compound	space group	system	method	remark	V/N [A^3/atom]	expt.
cubic Nb3W	Pm-3n, no. 223	-	optB86b-vdW	-	18	-
Au2CdGeS3Te	Cm	-	DFT (PBEsol)	-	24	-
B8 AlAs	-	-2.4% (0001) biaxial strain	PET-MAD-S 1.6 (machine-learned potential)	-	18	unstrained AlAs (F-43m): volume 22.67 Å³/atom (diffraction)
trigonal TiCr2CN2	P3m1, no. 156	-	PET-OMat-S (machine-learned potential)	-	9	-
CaRhNiSi2	I-4m2	+2.4% uniaxial strain along [110]	DFT (PBEsol)	-	16	-
monoclinic Cs2Ga2Bi2O	C2/m, no. 12	-	HSE06 hybrid DFT	-	33	-
Ta2GaC	R-3m	-	DFT-LDA	-	14	-
monoclinic B3PAsSb	Cm, no. 8	ε_[100] = -1.6%, uniaxial	PET-OMAD-S (machine-learned potential)	-	14	-
tetragonal TaAg2Cu3	P4mm, no. 99	at p = 16 GPa	EAM (force field)	doubtful: it relaxed to a cell whose proportions differ from the given one's by over 8%	13	-
NiAgIn4	P4/mmm	-	HSE06 hybrid DFT	-	22	-
monoclinic CaCdVO4	Cm, no. 8	-	HSE06 hybrid DFT	-	14	-
tetragonal HfRu2B2	I4/mmm, no. 139	at p = 8 GPa	PET-MAD-S 1.6 (machine-learned potential)	-	12	-
monoclinic Nb6Cr	C2/m, no. 12	ε_[100] = -1%, uniaxial	r2SCAN meta-GGA	-	17	-
tetragonal Ca2SSe	P4/mmm, no. 123	-1.5% (001) biaxial strain	PET-OMat-S+D3(BJ) (machine-learned potential)	-	23	-
cubic NaRbKSb	F-43m, no. 216	-	HSEsol	-	37	-
Sn2S3Se	P-3m1	-	rVV10	-	24	-
monoclinic CaPbCdO2Cl2	Cm, no. 8	-	r2SCAN+rVV10	-	20	-
tetragonal BaSr3In4N4	I4mm, no. 107	-	HSE06 hybrid DFT	-	22	-
wurtzite ZnTe	P6_3mc, no. 186	at p = 2 GPa	Stillinger-Weber (force field)	-	27	ZnTe (P63mc) at ambient pressure: volume 27.59 Å³/atom (diffraction)
orthorhombic Sr4Ir2Pt2CN3	Fmmm, no. 69	-	r2SCAN+SOC	-	19	-
monoclinic Cu3Au2Sn	C2/m, no. 12	-	PET-OMAD-S (machine-learned potential)	-	15	-
Sc2PN	P4/mmm	at 3 GPa	DFT (PBEsol)	-	14	-
CsRbLi3I5	Cm	-	r2SCAN meta-GGA	-	38	-
cubic ZrAgZn4	F-43m, no. 216	-	DFT (PBEsol)	-	16	-